{"compound": "ordered Al0.5In0.25Ga0.25As0.25Sb0.75", "space_group": "#38", "method": "LDA", "remark": "without LO-TO splitting", "ω_max(Γ) [cm⁻¹]": 328}
{"compound": "Be3ZnSe4", "space_group": "#215", "method": "GFN1-xTB (tight binding)", "remark": "without LO-TO splitting", "ω_max(Γ) [cm⁻¹]": 552}
{"compound": "Ge3Si2C3", "space_group": "Fmm2", "method": "LDA", "remark": "without LO-TO splitting", "ω_max(Γ) [cm⁻¹]": 739}
{"compound": "FeB4", "space_group": "Immm", "method": "HSE06", "remark": "without LO-TO splitting", "ω_max(Γ) [cm⁻¹]": 990}
{"compound": "GaSbO4", "space_group": "F-43m", "method": "PET-OMAD-S (machine-learned potential)", "remark": "without LO-TO splitting", "ω_max(Γ) [cm⁻¹]": 990}
{"compound": "RbCu3Se2", "space_group": "P-3m1", "method": "PET-OMAD-S (machine-learned potential)", "remark": "without LO-TO splitting", "ω_max(Γ) [cm⁻¹]": 339}
{"compound": "ordered Ga2S2Te0.5Se0.5", "space_group": "#44", "system": "with the lattice vectors of Al4S4TeSe", "method": "PBEsol", "remark": "without LO-TO splitting", "ω_max(Γ) [cm⁻¹]": 385}
{"compound": "CdAu5Al", "space_group": "#123", "method": "PET-OMat-S (machine-learned potential)", "remark": "without LO-TO splitting", "ω_max(Γ) [cm⁻¹]": 279}
{"compound": "Si2CGe", "space_group": "#115", "system": "uniaxial strain ∥ [100]: -0.5%", "method": "r2SCAN", "remark": "without LO-TO splitting", "ω_max(Γ) [cm⁻¹]": 665}
{"compound": "1T-palladium diselenide", "system": "uniaxial strain ∥ [0001]: +2%", "method": "LDA", "remark": "without LO-TO splitting", "ω_max(Γ) [cm⁻¹]": 232, "experiment": "unstrained PdSe2 (orthorhombic puckered pentagonal layered, Pbca): highest zone-centre phonon = 271.5 cm⁻¹ (300 K, Raman)"}
{"compound": "RuCu2Al", "space_group": "#216", "method": "SevenNet-0 (machine-learned potential)", "remark": "without LO-TO splitting", "ω_max(Γ) [cm⁻¹]": 277}
{"compound": "TiSn3S5Se3", "space_group": "#156", "method": "r2SCAN+rVV10", "remark": "without LO-TO splitting", "ω_max(Γ) [cm⁻¹]": 359}
{"compound": "chalcopyrite zinc tin phosphide", "space_group": "#122", "system": "uniaxial strain ∥ [001]: -0.8%", "method": "PET-OMat-S (machine-learned potential)", "remark": "without LO-TO splitting", "ω_max(Γ) [cm⁻¹]": 344}
{"compound": "Hg2SnPbP4", "space_group": "#82", "method": "N12", "remark": "without LO-TO splitting", "ω_max(Γ) [cm⁻¹]": 333}
{"compound": "Li2H6PtO6", "space_group": "#147", "system": "-0.75% isotropic strain within the (0001) plane", "method": "HSE06+D3", "remark": "without LO-TO splitting", "ω_max(Γ) [cm⁻¹]": 3679}
{"compound": "TaAu3", "space_group": "#59", "method": "PBEsol", "remark": "without LO-TO splitting", "ω_max(Γ) [cm⁻¹]": 171}
{"compound": "BaMgSiSn2", "space_group": "#119", "system": "with the lattice vectors of BaMgGaSn2", "method": "r2SCAN", "remark": "without LO-TO splitting", "ω_max(Γ) [cm⁻¹]": 233}
{"compound": "ordered Si0.75Ge0.25O2", "space_group": "#47", "method": "PBEsol", "remark": "without LO-TO splitting", "ω_max(Γ) [cm⁻¹]": 912}
{"compound": "W2V4C5Si", "space_group": "#156", "method": "PET-OMat-S (machine-learned potential)", "remark": "without LO-TO splitting", "ω_max(Γ) [cm⁻¹]": 729}
{"compound": "Hf3Ru2Cu", "space_group": "P4/mmm", "method": "PBEsol", "remark": "without LO-TO splitting", "ω_max(Γ) [cm⁻¹]": 204}
{"compound": "K2CuIrH6", "space_group": "#164", "system": "+1% isotropic strain within the (0001) plane", "method": "HSE06", "remark": "without LO-TO splitting", "ω_max(Γ) [cm⁻¹]": 2005}
{"compound": "AgCu5Sn2", "space_group": "#38", "method": "MACE-MPA-0 (machine-learned potential)", "remark": "without LO-TO splitting", "ω_max(Γ) [cm⁻¹]": 180}
{"compound": "Al7P2As3Sb2", "space_group": "#160", "system": "-1.5% isotropic strain within the (10-10) plane", "method": "PET-MAD-S 1.6 (machine-learned potential)", "remark": "without LO-TO splitting", "ω_max(Γ) [cm⁻¹]": 449}
{"compound": "CoAgTe4", "space_group": "P2/m", "system": "at 1.5 GPa", "method": "PBEsol", "remark": "without LO-TO splitting", "ω_max(Γ) [cm⁻¹]": 247}
{"compound": "OsPdBi", "space_group": "#216", "method": "PBEsol", "remark": "without LO-TO splitting", "ω_max(Γ) [cm⁻¹]": 180}
{"compound": "Sr2CdI6", "space_group": "#162", "system": "under 1.5 GPa pressure", "method": "r2SCAN+D3(BJ)", "remark": "without LO-TO splitting", "ω_max(Γ) [cm⁻¹]": 152}
{"compound": "ordered Cd0.25Zn0.25Hg0.5S0.25Te0.75", "space_group": "#38", "system": "biaxially strained by -2.4% in the (001) plane, cell otherwise fixed", "method": "PBEsol", "remark": "without LO-TO splitting", "ω_max(Γ) [cm⁻¹]": 256}
{"compound": "RbIBr2 (rubidium dibromoiodide)", "space_group": "#194", "method": "r2SCAN", "remark": "without LO-TO splitting", "ω_max(Γ) [cm⁻¹]": 203}
{"compound": "LaMo2Ge2C", "space_group": "P4/mmm", "method": "HSE12s", "remark": "without LO-TO splitting", "ω_max(Γ) [cm⁻¹]": 499}
{"compound": "Li7TaO6", "space_group": "#146", "system": "biaxially strained by +2.4% in the (0001) plane, cell otherwise fixed", "method": "PBEsol", "remark": "without LO-TO splitting", "ω_max(Γ) [cm⁻¹]": 712}
{"compound": "Cd3HgS2Te2", "space_group": "P3m1", "system": "+2% uniaxial strain along [0001]", "method": "r2SCAN", "remark": "without LO-TO splitting", "ω_max(Γ) [cm⁻¹]": 270}
{"compound": "LiLaTiO4", "space_group": "#129", "method": "PBEsol", "remark": "without LO-TO splitting", "ω_max(Γ) [cm⁻¹]": 841}